DFT results

As measured, NaBiS2 (alloy, Fm-3m) has a band gap of 1.4 eV (nanostructure, optical absorption). With DFT-r2SCAN, we obtain for a (112̄0)-oriented NaBiS₂ surface (space group #166) (8.1 Å film) a computed band gap E_g of 2.18 eV.
With DFT-r2SCAN, we obtain for In₂PSb (space group #156) an average DOS within approximately ±0.2 eV of the Fermi level of 0.026 states/eV per atom.
With PET-OMat-S+D3(BJ) (machine-learned potential), we obtain for Ga3Al2N5 (space group Cm) an atomic volume of 11.1 Å3/atom.
Calculations on a (110)-oriented rock salt InN surface (space group #225) (6.6 Å film) with DFT-r2SCAN yield a specific surface energy of 1.75 J/m².
With DFT-PBE, we obtain for a sheet of HfNbSe₄ (space group #10) (3 layers) a computed band gap E_g of 0.00 eV.
With DFT-r2SCAN, we obtain for N_O (4-fold site) in Ba₂SrSn₃O₉ (space group #164) (1 in 18) a net spin magnetization integrated over the cell of 1 Bohr magnetons and a maximum site-projected spin moment of 0.582 Bohr magnetons.
Calculations on CaMgSiCO6 (space group R3) with MACE-MPA-0 (machine-learned potential) yield a G_H of 31.28 GPa, a Hill-averaged Young's modulus of 82.69 GPa, a highest Gamma-point phonon wavenumber of the calculated cell of 1316 cm-1, a Voigt-Reuss-Hill Poisson ratio ν_VRH of 0.322, a polycrystalline longitudinal sound velocity of 6.556 km s⁻¹ and a polycrystalline shear wave velocity of 3.359 km s⁻¹.
Calculations on a neutral C interstitial in In3Te4 (space group Fd-3m) (28-atom cell) with DFT-r2SCAN (remark: doubtful: the cells may differ in a second way, such as a distortion that only some of them made, so their differences needn't come from the stated change) yield an average DOS within approximately ±0.4 eV of the Fermi level of 0.207 states/eV per atom.
With vdW-DF-C09, we obtain for neutral Ptᵢ in Pt₂S₃Te (space group #156) (24-atom cell, from the pure elements) (remark: doubtful: it includes the strain energy of another functional's geometry) an energy of formation of 2.50 eV.
With DFT-r2SCAN, we obtain for Y_Hf in HfWO₄ (space group #123) (1 in 4) an average DOS within approximately ±0.4 eV of the Fermi level of 0.517 states/eV per atom.
With MACE-MPA-0 (machine-learned potential), we obtain for a (112̄0)-oriented GaAlNAs surface (space group #160) (7.1 Å film) a specific surface energy of 0.31 J/m².
Measurements on TiN (Fm-3m) find a work function of 3.9 eV (device electrode). With DFT-PBE, we obtain for the (001) surface of rock-salt TiN (space group Fm-3m) (8.5 Å film) a WF of 2.79 eV.